Simulation summary

We ran DFT (PBEsol) on NiPtAl (space group I4mm) and found that its N(E) within ~0.2 eV of EF is 0.437 states/eV per atom, its Fermi velocity averaged over the Fermi surface is 5.197 10⁵ m/s, its VRH shear modulus G is 74.46 GPa, its Young's modulus E in the Hill approximation is 199.5 GPa, its elastic stiffness constant C11 is 276.5 GPa and its elastic stiffness constant C12 is 167.4 GPa.

When ScH2 (space group Fm-3m) (on the lattice of LuH2) is calculated with rSCAN, the N(E) within ~0.2 eV of EF is 0.257 states/eV per atom and the Fermi velocity averaged over the Fermi surface is 5.346 10⁵ m/s.

When MoTa₂N₃ (space group P6̄m2, hexagonal) is calculated with DFT (PBE), the N(E) within ~0.2 eV of EF is 0.400 states/eV per atom.

When TiNiSb (space group F-43m) is calculated with WC, the N(E) within ~0.2 eV of EF is 1.206 states/eV per atom and the Fermi velocity averaged over the Fermi surface is 2.318 10⁵ m/s.

When MoZr (space group Pm3̄m, cubic) (constrained to the TiMo lattice) is calculated with DFT (PBE), the N(E) within ~0.2 eV of EF is 1.323 states/eV per atom and the Fermi velocity averaged over the Fermi surface is 5.364 10⁵ m/s.

When AuAgI₂ (space group I4/mcm, tetragonal) is calculated with LAK, the N(E) within ~0.2 eV of EF is 0.472 states/eV per atom.

When TaW3 (space group Pm-3m) (on the lattice of TaCo3) is calculated with AM05, the N(E) within ~0.2 eV of EF is 0.982 states/eV per atom and the Fermi velocity averaged over the Fermi surface is 4.953 10⁵ m/s.

When palladium antimonide (PdSb) (space group P6₃/mmc, hexagonal) (constrained to the NiSb lattice) is calculated with DFT (PBE), the N(E) within ~0.2 eV of EF is 0.390 states/eV per atom and the Fermi velocity averaged over the Fermi surface is 8.036 10⁵ m/s.

When body-centered cubic niobium is calculated with LAK, the N(E) within ~0.2 eV of EF is 1.526 states/eV per atom and the Fermi velocity averaged over the Fermi surface is 5.432 10⁵ m/s.

When RuZr₂C (space group P6₃/mmc, hexagonal) is calculated with DFT (PBEsol), the N(E) within ~0.2 eV of EF is 0.677 states/eV per atom, the VRH shear modulus G is 81.85 GPa, the Young's modulus E in the Hill approximation is 214.6 GPa, the elastic stiffness constant C11 is 306.6 GPa, the elastic stiffness constant C12 is 102.0 GPa and the elastic stiffness constant C13 is 135.6 GPa.

We ran optB88-vdW on Al₃Rh (space group Pm3̄m, cubic) and found that its N(E) within ~0.2 eV of EF is 0.334 states/eV per atom.

When NiSc (space group Pm3̄m, cubic) is calculated with LDA (VWN), the N(E) within ~0.2 eV of EF is 0.645 states/eV per atom and the Fermi velocity averaged over the Fermi surface is 6.142 10⁵ m/s.

When bcc vanadium (uniaxially strained by +0.5% along [001]) is calculated with DFT (PBEsol), the N(E) within ~0.2 eV of EF is 1.710 states/eV per atom, the Fermi velocity averaged over the Fermi surface is 4.091 10⁵ m/s, the direction-averaged ωp is 8.402 eV, the free-carrier plasma energy in the ab plane is 8.419 eV, the intraband plasma frequency ωp (E ∥ c) is 8.368 eV and the mean ρ0 × λ over crystal directions is 3.383 10⁻¹⁶ Ω m². Measurements on unstrained V (Im-3m) find a plasma energy of 5.29 eV (from infrared Drude fit, optical) and a plasma energy of 5.2 eV.

When AlAgSi (space group P4/nmm, tetragonal) is calculated with DFT (PBEsol), the N(E) within ~0.2 eV of EF is 0.281 states/eV per atom, the direction-averaged ωp is 5.532 eV, the free-carrier plasma energy in the ab plane is 6.113 eV, the mean ρ0 × λ over crystal directions is 14.58 10⁻¹⁶ Ω m², the in-plane ρλ product is 12.17 10⁻¹⁶ Ω m² and the ρλ figure of merit for c-axis transport is 24.16 10⁻¹⁶ Ω m².

When hcp zinc (space group P6₃/mmc, hexagonal) (external pressure of 5 GPa) is calculated with DFT-LDA, the N(E) within ~0.2 eV of EF is 0.162 states/eV per atom and the Fermi velocity averaged over the Fermi surface is 14.72 10⁵ m/s.

We ran r2SCAN meta-GGA on Pt₂La (space group Fd3̄m, cubic) (constrained to the YPt₂ lattice) and found that its N(E) within ~0.2 eV of EF is 0.349 states/eV per atom, its direction-averaged ωp is 3.203 eV and its mean ρ0 × λ over crystal directions is 23.54 10⁻¹⁶ Ω m².

When NaPb3 (space group Pm-3m) is calculated with DFT-LDA, the N(E) within ~0.2 eV of EF is 0.508 states/eV per atom.

When rock-salt LuS (space group Fm-3m) is calculated with DFT-LDA, the N(E) within ~0.2 eV of EF is 0.393 states/eV per atom, the Fermi velocity averaged over the Fermi surface is 9.923 10⁵ m/s, the direction-averaged ωp is 7.574 eV and the mean ρ0 × λ over crystal directions is 8.921 10⁻¹⁶ Ω m².

We ran DFT (PBE) on AgCuAl (space group P3m1) and found that its N(E) within ~0.2 eV of EF is 0.329 states/eV per atom and its Fermi velocity averaged over the Fermi surface is 8.844 10⁵ m/s.

We ran rVV10 on L10 PdAg (space group P4/mmm) and found that its N(E) within ~0.2 eV of EF is 0.457 states/eV per atom, its Fermi velocity averaged over the Fermi surface is 6.840 10⁵ m/s, its direction-averaged ωp is 6.416 eV, its free-carrier plasma energy in the ab plane is 6.616 eV, its intraband plasma frequency ωp (E ∥ c) is 5.996 eV and its mean ρ0 × λ over crystal directions is 9.974 10⁻¹⁶ Ω m².

We ran revPBE on L12 InAg₃ and found that its N(E) within ~0.2 eV of EF is 0.316 states/eV per atom and its Fermi velocity averaged over the Fermi surface is 11.95 10⁵ m/s.

When B33 NiZr is calculated with PBEsol+SOC, the N(E) within ~0.2 eV of EF is 0.686 states/eV per atom and the Fermi velocity averaged over the Fermi surface is 3.125 10⁵ m/s.

When AlB2-type VB2 (space group P6/mmm) (at 5 GPa) is calculated with DFT (PBEsol), the N(E) within ~0.2 eV of EF is 0.381 states/eV per atom, the Fermi velocity averaged over the Fermi surface is 5.138 10⁵ m/s, the direction-averaged ωp is 6.265 eV, the free-carrier plasma energy in the ab plane is 5.974 eV, the intraband plasma frequency ωp (E ∥ c) is 6.809 eV and the mean ρ0 × λ over crystal directions is 7.005 10⁻¹⁶ Ω m².

We ran revPBE on Al₂RhNi (space group P4/mmm, tetragonal) and found that its N(E) within ~0.2 eV of EF is 0.450 states/eV per atom and its Fermi velocity averaged over the Fermi surface is 4.536 10⁵ m/s.

When TiCoCu2 (space group P4mm) is calculated with DFT (PBEsol) (remark: doubtful), the N(E) within ~0.2 eV of EF is 0.549 states/eV per atom.

When fcc platinum is calculated with DFT (PBE), the N(E) within ~0.2 eV of EF is 1.787 states/eV per atom, the Fermi velocity averaged over the Fermi surface is 4.356 10⁵ m/s, the direction-averaged ωp is 8.908 eV and the mean ρ0 × λ over crystal directions is 3.457 10⁻¹⁶ Ω m². In the lab, Pt (Fm-3m) shows a plasma energy of 5.15 eV (Drude fit by eye to infrared optical constants).

When Ta (space group Im-3m) (+0.75% biaxial strain in the (001) plane) is calculated with DFT (PBE), the N(E) within ~0.2 eV of EF is 1.363 states/eV per atom, the Fermi velocity averaged over the Fermi surface is 5.813 10⁵ m/s, the direction-averaged ωp is 8.650 eV, the free-carrier plasma energy in the ab plane is 8.584 eV, the intraband plasma frequency ωp (E ∥ c) is 8.780 eV and the mean ρ0 × λ over crystal directions is 4.328 10⁻¹⁶ Ω m². Measurements on unstrained Ta (Im-3m) find a plasma energy of 6.2 eV and a plasma energy of 7.2 eV (295 K, Drude fit).

When B1 scandium arsenide (biaxially strained by -2.4% in the (001) plane) is calculated with r2SCAN meta-GGA, the N(E) within ~0.2 eV of EF is 0.109 states/eV per atom, the direction-averaged ωp is 2.794 eV, the free-carrier plasma energy in the ab plane is 2.841 eV, the intraband plasma frequency ωp (E ∥ c) is 2.698 eV, the mean ρ0 × λ over crystal directions is 48.10 10⁻¹⁶ Ω m² and the in-plane ρλ product is 46.80 10⁻¹⁶ Ω m².

We ran DFT (PBE) on AlSrSi (space group P6̄m2, hexagonal) and found that its N(E) within ~0.2 eV of EF is 0.409 states/eV per atom, its Fermi velocity averaged over the Fermi surface is 5.780 10⁵ m/s, its direction-averaged ωp is 4.027 eV, its free-carrier plasma energy in the ab plane is 4.359 eV, its intraband plasma frequency ωp (E ∥ c) is 3.264 eV and its mean ρ0 × λ over crystal directions is 18.80 10⁻¹⁶ Ω m².

We ran LDA (VWN) on MoSi2-type Ti2Pd (space group I4/mmm) (-1.5% biaxial strain in the (001) plane) and found that its N(E) within ~0.2 eV of EF is 0.680 states/eV per atom and its Fermi velocity averaged over the Fermi surface is 3.888 10⁵ m/s.

When hcp zirconium is calculated with DFT (PBEsol), the N(E) within ~0.2 eV of EF is 1.022 states/eV per atom, the Fermi velocity averaged over the Fermi surface is 3.340 10⁵ m/s, the VRH shear modulus G is 31.68 GPa, the Young's modulus E in the Hill approximation is 85.86 GPa, the elastic stiffness constant C11 is 144.9 GPa and the elastic stiffness constant C12 is 70.23 GPa. Experiment gives Zr (P63/mmc) a shear modulus of 35 GPa (hcp), a Young's modulus of 96.5 GPa (298 K), a C11 of 143.4 GPa (single crystal, ultrasonic) and a C12 of 74 GPa (experimental value quoted from Landolt-Börnstein).

We ran DFT (PBEsol) on aluminum (Al) (space group Fm3̄m, cubic) and found that its N(E) within ~0.2 eV of EF is 0.391 states/eV per atom, its Fermi velocity averaged over the Fermi surface is 14.94 10⁵ m/s, its direction-averaged ωp is 12.43 eV and its mean ρ0 × λ over crystal directions is 5.055 10⁻¹⁶ Ω m². In the lab, it shows a plasma energy of 12.5 eV (Drude fit to optical data) and a product of resistivity and mean free path of 7.6 10⁻¹⁶ Ω m² (single crystal, by Fuchs' model, residual resistivity against thickness).